First-principles data

We ran PBEsol on ZnCd2SSe2 in #156 and found that its electronic density of states near the Fermi level (within about 0.2 eV) is 0.264 states/eV per atom.
Measurements on Au3Zn (Cmce) find a volume of 16.26 Å³/atom (diffraction). When the Au-Zn compound Au3Zn in #194 is calculated with PBEsol, the mean atomic volume is 16.2 A^3/atom.
We ran r2SCAN on the Ca-Pd-Ag compound Ca2Pd2Ag in #71 and found that its mean atomic volume is 21.8 A^3/atom.
When CsRbLi2Br4 (cesium rubidium lithium bromide) in #38 is calculated with PET-OMat-S (machine-learned potential), the mean atomic volume is 34.4 A^3/atom.
When the Hf-Zr-Rh-Ga compound Hf2ZrRh6Ga3 in #71 is calculated with r²SCAN+SOC, the electronic density of states near the Fermi level (within about 0.4 eV) is 0.286 states/eV per atom.
When In4Ga3P2As5 in #160 is calculated with PBEsol (remark: without LO-TO splitting), the ω_max(Γ) is 323 1/cm.
When SrN2 in C2/c is calculated with HSEsol, the minimum optical phonon frequency ω_min at the Γ point (imaginary modes negative) is 117.8 1/cm.
We ran r2SCAN on PtRh2 in P-3m1 and found that its calculated density is 15.56 g/cm3, its mean nearest-neighbor separation is 2.672 angstrom, its lattice parameter a is 2.721 angstrom, its lattice constant c is 6.672 angstrom and its average Rh-site bond length (12 nearest neighbors) is 2.713 angstrom.
We ran r2SCAN on La2Ga2O2Se3S in #26 and found that its minimum optical phonon frequency ω_min at the Γ point (imaginary modes negative) is 56.25 1/cm.
We ran PBEsol on the La-Ni-In compound La4NiIn3 in #25 and found that its formation energy per atom is -0.38 eV per atom.
We ran vdW-DF3-opt1 on Y6BiO12 (yttrium bismuth oxide) in #148 and found that its mean atomic volume is 13.8 A^3/atom.
When BeZn3SeTe3 in #8 is calculated with r2SCAN, the formation energy per atom is -0.58 eV per atom.
When Zn2Cd4Te5Se in #8 is calculated with r2SCAN, the mean atomic volume is 31.8 A^3/atom.
When ScBr2I in C2/m is calculated with vdW-DF2, the reciprocal of the direction-averaged inverse hole effective mass is 0.788 m_0.
When 3R-copper indium oxide (uniaxial [0001] strain of +1%) is calculated with GW (G0W0 from PBEsol), the calculated min. direct gap is 1.865 eV.
We ran PBEsol on CsKH2S2 in #6 (remark: doubtful) and found that its reciprocal of the direction-averaged inverse hole effective mass is 0.934 m_0.